Computed values

Formula, Space group, Case, Method, Result, measured
wurtzite zinc(II) oxide, -, under an applied pressure of 20 GPa, PBE, lattice constant a 3.160 Å; lattice constant c 5.099 Å; density 6.130 g/cm³; mean distance to the nearest neighbour 1.926 Å; shortest distance from Zn to its first shell of neighbours 1.926 Å; longest distance from Zn to its first shell of neighbours 1.932 Å, "ZnO (P63mc) at ambient pressure: a = 3.249, c = 5.206 Å, density = 5.6 g/cm³ (pigment)"
PbSi3Ge4, "P3m1, no. 156", "(0001) biaxial strain, ε = -4.5%", PBEsol, lattice constant a 3.831 Å; lattice constant c 27.81 Å; density 5.468 g/cm³; mean distance to the nearest neighbour 2.404 Å; shortest distance from Ge to its first shell of neighbours 2.359 Å; longest distance from Ge to its first shell of neighbours 2.762 Å, -
Sn3GeO4, "Cm, no. 8", under an applied pressure of 8 GPa, rev-vdW-DF2, lattice constant a 4.727 Å; lattice constant b 4.548 Å; lattice constant c 10.89 Å; density 6.991 g/cm³; mean distance to the nearest neighbour 2.069 Å; longest distance from Ge to its first shell of neighbours 1.940 Å, -
PbZnTe2, "R-3m, no. 166", -, PBEsol, lattice constant a 4.236 Å; lattice constant c 21.32 Å; density 7.936 g/cm³; mean distance to the nearest neighbour 2.951 Å, -
Hf2ZrTiN4Br4, -, two-dimensional crystal, r2SCAN, lattice constant a 7.058 Å; lattice constant b 8.120 Å; mean distance to the nearest neighbour 2.274 Å; height between the outermost atoms 5.804 Å; shortest distance from N to its first shell of neighbours 2.001 Å; longest distance from N to its first shell of neighbours 2.185 Å, -
PtPdSi2, "Pmc21, no. 26", "(010) biaxial strain, ε = +2.4%", PBE, lattice constant a 3.642 Å; lattice constant b 5.945 Å; lattice constant c 5.759 Å; density 9.524 g/cm³; mean distance to the nearest neighbour 2.455 Å; shortest distance from Pd to its first shell of neighbours 2.468 Å, -
Mo2CoNiP2, "P-62m, no. 189", under an applied pressure of 4.5 GPa, PBE, lattice constant a 5.777 Å; lattice constant c 7.511 Å; density 8.525 g/cm³; mean distance to the nearest neighbour 2.274 Å; shortest distance from Ni to its first shell of neighbours 2.203 Å; longest distance from Ni to its first shell of neighbours 2.805 Å, -
CuGaF4, Cmmm, at 1 GPa, PBEsol, lattice constant a 6.723 Å; lattice constant b 7.194 Å; lattice constant c 3.046 Å; density 4.718 g/cm³; mean distance to the nearest neighbour 1.967 Å; mean distance from the Ga site to its 6 nearest neighbours 1.960 Å, -
V2WCN2, "Amm2, no. 38", -, PBEsol, lattice constant a 2.714 Å; lattice constant b 2.798 Å; lattice constant c 14.37 Å; density 9.908 g/cm³; mean distance to the nearest neighbour 2.090 Å; shortest distance from V to its first shell of neighbours 2.066 Å, -
Zr3NbC4, "R-3m, no. 166", "(0001) biaxial strain, ε = +1%", r2SCAN, lattice constant a 3.319 Å; lattice constant c 32.09 Å; density 6.748 g/cm³; mean distance to the nearest neighbour 2.324 Å; shortest distance from C to its first shell of neighbours 2.287 Å; longest distance from C to its first shell of neighbours 2.364 Å, -
Ag3Cu3Sn2, "Pm, no. 6", [100] axis strained uniaxially by +3%, PBE, lattice constant a 5.092 Å; lattice constant b 4.490 Å; lattice constant c 6.037 Å; density 9.048 g/cm³; mean distance to the nearest neighbour 2.736 Å; shortest distance from Ag to its first shell of neighbours 2.742 Å, -
AuMnF4, "I4/mcm, no. 140", -, PBE+U, lattice constant a 5.365 Å; lattice constant c 11.19 Å, -
PdAuAl4, "R-3m, no. 166", under an applied pressure of 5 GPa, PBE, lattice constant a 4.176 Å; lattice constant c 20.60 Å; density 6.587 g/cm³; mean distance to the nearest neighbour 2.531 Å; shortest distance from Al to its first shell of neighbours 2.506 Å; longest distance from Al to its first shell of neighbours 2.949 Å, -
magnesium germanium nitride (MgGeN2), "P3m1, no. 156", "(0001) biaxial strain, ε = +1%", PBE, lattice constant a 3.276 Å; lattice constant c 5.384 Å; density 4.145 g/cm³; mean distance to the nearest neighbour 1.901 Å; shortest distance from N to its first shell of neighbours 1.778 Å; longest distance from N to its first shell of neighbours 2.170 Å, "unstrained MgGeN2 (Pna21): density = 4.41 g/cm³ (X-ray density, X-ray powder diffraction)"
iron monoantimonide (FeSb), "Cmcm, no. 63", -, PBEsol, lattice constant a 3.966 Å; lattice constant b 6.813 Å; lattice constant c 4.978 Å; density 8.770 g/cm³; mean distance to the nearest neighbour 2.543 Å, "FeSb (hexagonal, P63/mmc): density = 8.05 g/cm³ (X-ray diffraction)"
Bi3AsO7, "P-1, no. 2", "(001) biaxial strain, ε = -0.5%", PBE, lattice constant a 6.416 Å; lattice constant b 7.106 Å; lattice constant c 7.590 Å; density 8.381 g/cm³; mean distance to the nearest neighbour 2.007 Å; shortest distance from As to its first shell of neighbours 1.835 Å, -
Ir3Co7, P3m1, +1% biaxial strain in the (0001) plane, PBEsol, lattice constant a 2.626 Å; lattice constant c 20.02 Å; density 13.74 g/cm³; mean distance to the nearest neighbour 2.477 Å; shortest distance from Co to its first shell of neighbours 2.421 Å; longest distance from Co to its first shell of neighbours 2.626 Å, -
Ti8C5, "R-3m, no. 166", "(0001) biaxial strain, ε = -1.5%", PBE, lattice constant a 6.042 Å; lattice constant c 14.99 Å; density 4.655 g/cm³; mean distance to the nearest neighbour 2.103 Å; shortest distance from Ti to its first shell of neighbours 2.094 Å; longest distance from Ti to its first shell of neighbours 2.149 Å, "unstrained Ti8C5 (trigonal ordered, R-3m): a = 6.115, c = 14.9 Å"
metallic rhodium (Rh), "P63/mmc, no. 194", -, PBE, lattice constant a 2.709 Å; lattice constant c 8.847 Å; density 12.15 g/cm³; mean distance to the nearest neighbour 2.709 Å, Rh (Fm-3m): density = 12.41 g/cm³ (at STP)
W3MoO12, "Pmm2, no. 25", -, PBE, lattice constant a 5.348 Å; lattice constant b 10.70 Å; lattice constant c 4.020 Å; density 6.059 g/cm³; mean distance to the nearest neighbour 1.831 Å, -
InAl3O6, Cm, -, PBE, lattice constant a 12.40 Å; lattice constant b 3.069 Å; lattice constant c 5.863 Å; density 4.451 g/cm³; mean distance to the nearest neighbour 1.833 Å; β of the conventional cell 102.8 °, -
Fe2Ni, "Fmmm, no. 69", -, PBE, lattice constant a 3.512 Å; lattice constant b 3.519 Å; lattice constant c 11.10 Å; density 8.251 g/cm³; mean distance to the nearest neighbour 2.486 Å, -
sodium peroxide (NaO), "P-62m, no. 189", -, r2SCAN, lattice constant a 6.144 Å; lattice constant c 4.425 Å; density 2.686 g/cm³; mean distance to the nearest neighbour 1.939 Å; shortest distance from Na to another atom 2.296 Å, "a = 6.22, c = 4.47 Å, density = 2.6 g/cm³ (hexagonal)"
MnCoNi6, P4/mmm, -0.8% biaxial strain in the (001) plane, PBEsol, lattice constant a 3.457 Å; lattice constant c 7.069 Å; density 9.162 g/cm³; mean distance to the nearest neighbour 2.444 Å; shortest distance from Ni to its first shell of neighbours 2.444 Å; longest distance from Ni to its first shell of neighbours 2.500 Å, -